r²SCAN+rVV10 run on NbCO₄ (space group Cmm2, no. 35) finished: average volume per atom = 15.9 Å³ per atom
r²SCAN+rVV10 run on GaLa₃P₄ (space group P2₁/m, no. 11) finished: average volume per atom = 24.3 Å³ per atom
r2SCAN run on Pd₂Rh (space group I4/mmm, no. 139) finished: average volume per atom = 14.5 Å³ per atom
r²SCAN+rVV10 run on YYbI₅ (space group C2/m, no. 12) finished: average volume per atom = 38.4 Å³ per atom
r²SCAN+U run on Nb₂TiO₄ (space group P1, no. 1) finished: average volume per atom = 12.9 Å³ per atom
r²SCAN+U+rVV10 run on VBi₂O₄ (space group C2/c, no. 15) finished: average volume per atom = 16.9 Å³ per atom
r2SCAN run on CaScCF (space group I41/a) finished: average volume per atom = 15.0 Å³ per atom
r²SCAN+rVV10 run on BiGaInSb (space group R3m, no. 160) finished: average volume per atom = 33.0 Å³ per atom
r2SCAN run on GaAuSiO₅ (space group P2₁/m, no. 11) finished: average volume per atom = 12.2 Å³ per atom
r²SCAN+rVV10 run on Cd₅Hg₃Pd₅S₃ (space group Pmmm, no. 47) finished: average volume per atom = 18.6 Å³ per atom
r2SCAN run on MoAgSi2 (space group P21/m) finished: average volume per atom = 14.9 Å³ per atom
r2SCAN run on Mn2NF (space group Pna21) finished: average volume per atom = 13.7 Å³ per atom
r2SCAN run on RhMn₂O₆ (space group P4₂/mnm, no. 136) finished: average volume per atom = 9.6 Å³ per atom
r2SCAN run on LiAg2VO4 (space group Cmce) finished: average volume per atom = 13.0 Å³ per atom
r2SCAN run on AlRh₂Li (space group Fm3̄m, no. 225) finished: average volume per atom = 12.7 Å³ per atom
r2SCAN run on Ni₂SrC₂ (space group Amm2, no. 38) finished: average volume per atom = 13.2 Å³ per atom
r2SCAN run on Ga₃Cr₂Si (space group Fmmm, no. 69) finished: average volume per atom = 16.1 Å³ per atom
r²SCAN+rVV10 run on ScMnInBi3 (space group P3m1) finished: average volume per atom = 27.1 Å³ per atom
r2SCAN run on Al2MoO5 (space group C2/c) finished: average volume per atom = 9.4 Å³ per atom
r2SCAN run on WC-type NbN finished: average volume per atom = 10.9 Å³ per atom [observed: volume = 10.44 Å³/atom (diffraction)]
r²SCAN+rVV10 run on Bi₃InNi₂ (space group Cmcm, no. 63) finished: average volume per atom = 22.9 Å³ per atom
r²SCAN+U run on TiIrF5 (space group I-4) finished: average volume per atom = 15.5 Å³ per atom
rev-vdW-DF2 run on LuOCl (space group P4/nmm) finished: average volume per atom = 16.0 Å³ per atom
r2SCAN run on CrGaMnCoN₄ (space group Pc, no. 7) finished: average volume per atom = 11.2 Å³ per atom
r2SCAN run on IrLa₂CaO₆ (space group P1̄, no. 2) finished: average volume per atom = 15.0 Å³ per atom
r2SCAN run on Hf₂AlO₃ (space group P1, no. 1) finished: average volume per atom = 13.0 Å³ per atom
r²SCAN+U run on V₂GaO₅ (space group P1̄, no. 2) finished: average volume per atom = 10.3 Å³ per atom
r2SCAN run on Al₂GaScO₆ (space group R3, no. 146) finished: average volume per atom = 9.4 Å³ per atom
r²SCAN+rVV10 run on BeNa₂S₂ (space group Ibam, no. 72) finished: average volume per atom = 18.1 Å³ per atom
r2SCAN run on Ge₂Si (space group Imma, no. 74) finished: average volume per atom = 21.9 Å³ per atom
r²SCAN+U run on NiFe2SiO6 (space group C2/m) finished: average volume per atom = 10.1 Å³ per atom
r2SCAN run on PtAu2MoO6 (space group C2/c), no spin finished: average volume per atom = 15.2 Å³ per atom